In experiments on O3TiY (Pnma), the ordered moment is 0.753 μB (for Ti, 2 K, neutron powder diffraction) and the saturation moment per atom is 0.16 μB (orthorhombic GdFeO3-type perovskite, single crystal, magnetometry). perovskite O<sub>3</sub>TiY was studied in r2SCAN+rVV10, where its highest magnetic moment on any atom equals 0.64 μB, its net magnetization equals 0.20 T and its ferromagnetic stabilization energy relative to the lowest competing magnetic order equals 10 meV per magnetic atom. hexagonal lanthanum cadmium arsenide (LaCd<sub>3</sub>As<sub>3</sub>) (space group P6<sub>3</sub>/mmc, no. 194) was studied in HSE06, where its calculated smallest direct band-gap energy E<sub>g</sub>,dir equals 0.88 eV. Within r2SCAN+rVV10, harmonic, tetragonal rubidium sodium indium telluride (RbNaIn<sub>2</sub>Te<sub>4</sub>) (space group I422, no. 97) (element: Na) is found to have a lowest zone-center optical phonon frequency from r2SCAN (imaginary modes shown as negative) of 22 cm^-1, a highest zone-centre mode frequency from r²SCAN, neglecting LO–TO splitting of 190 cm^-1, a lowest r2SCAN vibrational frequency among modes that double the unit cell (negative for an imaginary mode) of 16 cm^-1 and a maximum phonon frequency (r2SCAN) of 193 cm^-1. MnCo2Ga5 (space group P42/m) was studied in r²SCAN, where its highest magnetic moment on any atom equals 3.78 μB, its net magnetization equals 0.00 T, its absolute DOS spin polarization at E<sub>F</sub> equals 0.0 % and its ferromagnetic stabilization energy relative to the lowest competing magnetic order equals -49.2 meV per magnetic atom. double perovskite O<sub>6</sub>ScSr<sub>2</sub>Ta (space group P2<sub>1</sub>/c, no. 14) was studied in PBE, where its mass per unit volume equals 6.17 g/cc, its signed distance to the hull of all other phases (positive above) equals -57 meV per atom and its energy of cohesion equals 6.62 eV/atom. Within r²SCAN, monoclinic Na<sub>3</sub>O<sub>8</sub>P<sub>2</sub>Tl (space group C2/m, no. 12) is found to have a mass per unit volume of 4.52 g/cc, a signed distance to the hull of all other phases (positive above) of -31 meV per atom and an energy of cohesion of 4.65 eV/atom. Within PBE0, cubic cesium lithium aluminum chloride (Cs<sub>2</sub>LiAlCl<sub>6</sub>) (space group Fm-3m, no. 225) is found to have an atomic volume of 26 Å³/atom. rhombohedral Ca<sub>3</sub>O<sub>6</sub>Te (space group R3, no. 146) was studied in r²SCAN, where its magnetic moment per atom equals 0.0 μB per atom. Within PBE, orthorhombic Ta-Os compound TaOs (space group Pmma, no. 51) is found to have a magnetic moment per atom of 0.0 μB per atom. rhombohedral manganese chromium tantalum oxide (Mn<sub>2</sub>CrTaO<sub>6</sub>) (space group R3, no. 146) was studied in r2SCAN+U, where its highest magnetic moment on any atom equals 4.17 μB, its net magnetization equals 0.00 T and its ferromagnetic stabilization energy relative to the lowest competing magnetic order equals -39 meV per magnetic atom. monoclinic rubidium antimonide (RbSb<sub>2</sub>) (space group C2/m, no. 12) was studied in r2SCAN+rVV10, where its atomic volume equals 37 Å³/atom. Within r²SCAN, Na₄MnH₆ (space group Im-3m) is found to have an atomic volume of 13 Å³/atom. Within PBE, tetragonal Hg (space group I4/mcm, no. 140) is found to have a calculated smallest direct band-gap energy E<sub>g</sub>,dir of 0.85 eV. Experiment gives LiCrS2 (P-3m1) an ordered moment of 2.26 μB (for Cr, by neutron scattering). Within PBE, rhombohedral lithium chromium sulfide (LiCrS<sub>2</sub>) (space group R-3m, no. 166) is found to have a highest magnetic moment on any atom of 2.63 μB, a net magnetization of 0.00 T and a ferromagnetic stabilization energy relative to the lowest competing magnetic order of -24.1 meV per magnetic atom. Within r²SCAN, SrAg2O4 (space group I41/a) is found to have a mass per unit volume of 6.32 g/cc and a signed distance to the hull of all other phases (positive above) of -53 meV per atom. tetragonal potassium tungsten oxide (K<sub>2</sub>W<sub>3</sub>O<sub>10</sub>) (space group I4/mmm, no. 139) was studied in r²SCAN, where its ΔE<sub>f</sub> equals -2.3 eV/atom.